FeKCl4 (P2_1/c, No. 14) by PBEsol → volume per atom 29 Å³ per atom; vs measured: FeKCl4 (P21): volume = 29.37 Å³/atom (293 K, diffraction)
Mg5LaAg4 (P4/mmm) by PBEsol → volume per atom 20 Å³ per atom